## HgSO4 in Pmn2_1
HSE06+D3 results
theoretical smallest direct gap: 3.87 eV

## β-LiGaO2
HSE results
theoretical smallest direct gap: 5.05 eV
measured: optical gap 5.6 eV (at an unstated temperature, on a sample made by ion exchange)